| compound | space group | system | functional | result | observed |
|---|---|---|---|---|---|
| perite PbBiO2Cl | - | on the r2SCAN structure | r2SCAN0 | computed band gap 4.1 eV | optical gap = 2.45 eV (at an unstated temperature, by diffuse reflectance, on a powder) |
| AgAuTe4 | P2/c, no. 13 | - | SCAN | a-axis lattice constant 8.930 Å; lattice parameter b 4.528 Å; unit cell dimension c 10.181 Å; angle between the a and c axes 124.19 ° | b = 4.478 Å (X-ray structure refinement, on the paper's own axes) |
| LBO (LiB3O5) | Pna21 | on the r2SCAN structure | r2SCAN with independent particles and HSE06's gap, where absorption reaches 1 per μm | computed optical band gap energy 8.69 eV | band gap = 7.78 eV (298 K, direct) |
| H3PO4 | P21/c | on the r2SCAN+rVV10 structure | diffusion Monte Carlo | crystal cohesive energy 4.32 eV atom⁻¹ | cohesive energy = 4.2018 eV per atom (enthalpy of atomisation at 298.15 K) |
| rock-salt EuSe | Fm-3m, no. 225 | - | revPBE | TO phonon frequency at Γ 123 1/cm | zone-centre TO phonon = 130 cm⁻¹ (cubic, 4.2 K, Raman scattering) |
| demicheleite-(Br) (BiSBr) | Pnma, no. 62 | on the r2SCAN+rVV10 structure | HSE06 with spin-orbit coupling | computed minimum vertical gap between the valence and conduction bands 2.11 eV | BiSBr (Pnma): smallest direct gap = 1.97 eV (nanostructure, diffuse reflectance) |
| K3B6O10Cl | R3m, no. 160 | - | vdW-DF2 | average volume per atom 14 Å^3/atom | volume = 12.99 Å³/atom (296 K, diffraction) |
| Li2In2GeS6 | Cc, no. 9 | - | LDA | E_form -0.8 eV atom⁻¹ | - |